HfWO5 in Cm, No. 8
functional: r2SCAN
remark: doubtful
electron effective mass: 0.76 m_e

AuBr3 in P21/c, on the lattice of AuCl3
functional: rev-vdW-DF2
calculated band gap: 0.25 eV

Pb5CdS3Te3 in P3m1
functional: PBEsol
formation energy: -0.42 eV/atom

MgZrSc5Sn in Amm2, No. 38
functional: r2SCAN+rVV10
remark: doubtful: it includes the strain energy of another functional's geometry
formation energy: -0.23 eV/atom

Hf3Ta3Si4 in Amm2, No. 38
functional: r2SCAN
formation energy: -0.79 eV/atom

kotulskite (palladium monotelluride) in P6_3/mmc, No. 194, +0.75% [1-100]/[0001] shear strain
functional: SevenNet-0 (machine-learned potential)
remark: without LO-TO splitting
highest zone-center phonon: 102 cm-1

TaW3S5Te3 in Pm, No. 6
functional: HSE06+D3(BJ)
calculated band gap: 0.00 eV

Mo2In2C in P63/mmc
functional: PBEsol+DMFT
largest lasting moment of a d shell in the paramagnet: 0.089 μB
largest instantaneous moment of a d shell: 1.752 μB
mass enhancement of the quasiparticles: 1.097

MgGa2Se3Te in C2, No. 5
functional: HSE06
formation energy: -0.83 eV/atom

La4NbAs2Te in P2/m, No. 10, constrained to the La4SbAs2Te lattice
functional: r2SCAN
bulk modulus: 49 GPa

MgHfPtZn in P4_2/mmc, No. 131
functional: PET-OMAD-S (machine-learned potential)
volume: 16.7 Å³/atom

LiSbO2 in P4/nmm
functional: HSE06
calculated smallest direct gap: 1.732 eV

TiMo2SSe5 in P3m1, No. 156
functional: PBEsol+DMFT
largest lasting moment of a d shell in the paramagnet: 0.148 μB
largest instantaneous moment of a d shell: 1.824 μB
mass enhancement of the quasiparticles: 1.127

ZrTaW2C4 in C2/m, at 1.5 GPa
functional: r2SCAN
volume: 11.1 Å³/atom

C14H14N4S4 in P-1, No. 2
functional: LDA
remark: doubtful: it includes the strain energy of another functional's geometry
formation energy: -0.01 eV/atom

CaPt2ZnSn in P4/nmm
functional: PBEsol
density of states within about 0.2 eV of the Fermi level: 0.448 states/eV per atom

CoPd5 in C2/m, No. 12
functional: PBEsol
mean distance from the Pd site to its 12 nearest neighbours: 2.707 Å

PdCo2B in Cmcm
functional: PET-OMat-S (machine-learned potential)
bulk modulus: 203 GPa

caesium arsenate in Imm2, No. 44
functional: BEEF-vdW
electron effective mass: 0.43 m_e

elemental nitrogen in Pa-3, No. 205
functional: HSE06+D3(BJ)
onset of strong absorption (10 per μm): 10.36 eV
reflectance at 589 nm: 2.415 %
refractive index at 589 nm: 1.368
extinction coefficient at 589 nm: 0.000
refractive index at 193 nm: 1.448
extinction coefficient at 193 nm: 0.000
experiment: N2 (Pa-3): refractive index 1.22 (film, at 632.8 nm, 20 K)

gray As in R-3m, +1% uniaxial strain along [1-100]
functional: r2SCAN+D3(BJ)
remark: without LO-TO splitting
highest zone-center phonon: 260 cm-1
experiment: unstrained As (R-3m): highest zone-centre phonon 257 cm⁻¹ (A1g mode, crystalline arsenic, Raman)

SrAg2GeO4 in I222, No. 23
functional: r2SCAN
lattice constant a: 5.974 Å
lattice constant b: 6.029 Å
lattice constant c: 6.536 Å
density: 6.207 g/cm³
mean distance to the nearest neighbour: 2.002 Å

CrMn2I6 in C2/m, No. 12, (001) biaxial strain, ε = -0.5%
functional: rev-vdW-DF2
volume: 32.5 Å³/atom

PtIrNi in P3m1, No. 156, constrained to the PtCoNi lattice
functional: r2SCAN+rVV10
density of states within about 0.2 eV of the Fermi level: 1.469 states/eV per atom